- hexagonal La2O2S: r2SCAN meta-GGA low-frequency dielectric constant 16.0
- Li2NiIn (F-43m), (110) facet, no spin: r²SCAN+rVV10 work function Φ 3.93 eV
- Sc2HfN3 (Immm), wavelength: 633, thickness: 10: GGA-PBEsol minimum plasma frequency over polarization directions 5.70 eV, Ep,mid/Ep,max of the three principal plasma energies 0.98, transparency bandwidth above the lowest plasmon energy 0.46 eV, reflectance at 633 nm 21 %, plasmonic quality factor −ε1/ε2 at 633 nm 0.07, L* 39
- Cu2ZnSiSe2S2 (P1): HSE06 hybrid DFT total magnetic moment per atom 0.00 μB per atom
- CsYCdSe3 (Cmcm): r²SCAN+rVV10 average volume per atom 31.1 Å3/atom; vs experiment: volume 30.91 Å³/atom (153 K, diffraction)
- Cu2MgIn2S5 (Cm): Meep, on r²SCAN with the gap of HSE06 WGP ER (λ = 248 nm) 20.3 dB, wire-grid polarizer transmittance at 248 nm 52 %
- NdBr2Cl (Pm): r²SCAN+rVV10 (remark: 4f moments left out) total magnetic moment per atom 0.00 μB per atom
- Sr4BiAsO (I4mm): HSE06, on the structure from r²SCAN ε∞ (HSE06) 7.25
- BaGa2SiS6 (P1), (010) surface: r2SCAN meta-GGA surface formation energy 0.41 J m-2
- CsScO2 (Fd-3m): G0W0 with spin-orbit coupling calculated bandgap 5.23 eV
- cubic perovskite BaZrO3: r2SCAN meta-GGA calculated Kane energy at the minimum direct band gap 0.78 eV
- Li3Ni5O10 (P1): r²SCAN+U (remark: without scattering by spins) lattice thermal conductivity along the a axis at room temperature from the Boltzmann transport equation with r2SCAN+U 12.31 W m-1 K-1, r2SCAN+U phonon thermal conductivity in the b direction at room temperature from the Boltzmann transport equation 6.10 W m-1 K-1, κL along c at room temperature (r2SCAN+U, phonon BTE) 7.31 W m-1 K-1, maximum directional κL at room temperature from the r2SCAN+U phonon Boltzmann transport equation 13.43 W m-1 K-1, κl,avg (300 K, isotopically pure, BTE, r²SCAN+U) 9.60 W m-1 K-1
- TiV2Mo3B4 (Amm2): r2SCAN meta-GGA enthalpy of formation -0.71 eV per atom
- Pt2Sc2O7 (Fd-3m), temperature: 300, mass of: Sc, mass: 124.0: Boltzmann equation in r²SCAN, with Sc's mass set to 124 relative coherence contribution to the lattice thermal conductivity at room temperature (BTE, r2SCAN, one element's mass changed) 4.00 %, four-phonon scattering fraction for heat-carrying modes at room temperature from the Boltzmann transport equation with r2SCAN and an altered atomic mass for one element 8.0 %, phonon mean free path at 50% cumulative lattice thermal conductivity at room temperature (BTE, r2SCAN, one element's mass changed) 162.6 nm, κph,a (300 K, r2SCAN BTE, modified mass for one atomic species) 11.21 W m-1 K-1, r2SCAN lattice thermal conductivity κ_lat in the b direction at room temperature from the Boltzmann transport equation with one element's mass altered 11.21 W m-1 K-1, r²SCAN Boltzmann transport lattice thermal conductivity κ_lat along c at room temperature with an artificial mass for one element 11.21 W m-1 K-1
- Pu2Sn (P63/mmc): r2SCAN meta-GGA TDDFT absorption depth at 30.4 nm 14.7 nm, TDDFT absorption depth at 58.4 nm 15.7 nm, R(30.4 nm) from TDDFT 1 %, R(58.4 nm) from TDDFT 2.1 %
- PtAg2 (Immm): r2SCAN meta-GGA total magnetic moment per atom 0.00 μB per atom
- Zr2Se3 (C2/m): r2SCAN meta-GGA total magnetic moment per atom 0.00 μB per atom
- Sc3BiO (Pm-3m): r²SCAN+rVV10 (remark: the magnetic order is undecided) total magnetic moment per atom 0.41 μB per atom
- CaCu5-type LaNi5 (P6/mmm): r²SCAN, at 300 K with vibrations V(300 K) from r2SCAN with phonon contributions 14.14 Å3/atom; vs experiment: volume 14.42 Å³/atom (diffraction)
- HfZr5N6 (C2/m), compare: mixture: RPBE RPBE equilibrium volume 12.26 Å3/atom, RPBE formation energy -1.538 eV per atom
- pyrite-type CdS2 (Pa-3): r2SCAN meta-GGA average volume per atom 21.3 Å3/atom
- FeSi-type RuSi (P213): Boltzmann equation in r²SCAN r2SCAN BTE coherent share of κ_lat at room temperature 1.04 %, r2SCAN Boltzmann-transport lattice thermal conductivity anisotropy (highest/lowest direction) at room temperature 1.00, r2SCAN BTE phonon thermal conductivity κph in the direction of poorest heat conduction at room temperature 15.94 W m-1 K-1, mean relative spectral width of the phonon modes at room temperature from Boltzmann transport theory at the r²SCAN level 0.66 %, lattice thermal conductivity (κxx + κyy + κzz)/3 at room temperature in r2SCAN 15.9 W m-1 K-1
- ScMn4Ga4Al4 (I4/mmm), (101) facet: r2SCAN meta-GGA surface formation energy 1.43 J m-2
- SrV2O5 (Pmmn), temperature: 300, mass of: Sr, mass: 24.3: Boltzmann equation in r²SCAN+U, with Sr's mass set to 24.3 (remark: without scattering by spins) κph along b (300 K, Peierls–Boltzmann equation, r²SCAN+U, mass substitution on one element) 8.76 W m-1 K-1, κph ∥ c (300 K, phonon BTE, r2SCAN+U, mass of one atomic species changed) 4.87 W m-1 K-1